Computed values

| formula | symmetry | case | method | remark | result | observed |
|---|---|---|---|---|---|---|
| SSeW | P-6m2 | neutral W_S, 24-atom cell | PBE | - | net spin magnetization integrated over the cell 2 Bohr magnetons; largest atomic spin magnetic moment 1.815 Bohr magnetons | - |
| ZB InP (110) surface | - | 6.3 Å film | RPBE+D3(BJ) | - | EA 4.45 eV | electron affinity 4.4 eV ((110) face, derived from the photoelectric threshold) |
| GaIn3Se2Te2 (100) surface | C2 | 4.1 Å film | PBEsol | - | valence band maximum below the vacuum level 5.25 eV | - |
| Fe3Co2Ni | P4/mmm | neutral Ni vacancy, 24-atom cell | PBEsol | - | average displacement of first-nearest-neighbor atoms away from the defect site -0.046 Å; max. displacement of host atoms 0.094 Å | - |
| Mg8S6TeSe | Pm | - | PBE | doubtful | reciprocal of the direction-averaged inverse hole effective mass 0.692 m_e | - |
| AlB2-type B2Ti | P6/mmm | - | PBE | - | density of states N(E) averaged over approximately EF ± 0.2 eV 0.126 states/eV per atom | - |
| Hf-Ag compound Hf2Ag | I4/mmm | (100) surface plane, 8.0 Å film | PBE | - | E_surf 1.89 J m⁻² | - |
| HgMg3STe3 (11-20) surface | P3m1 | 8.9 Å film | PBEsol | - | theoretical lowest direct bandgap 1.696 eV | - |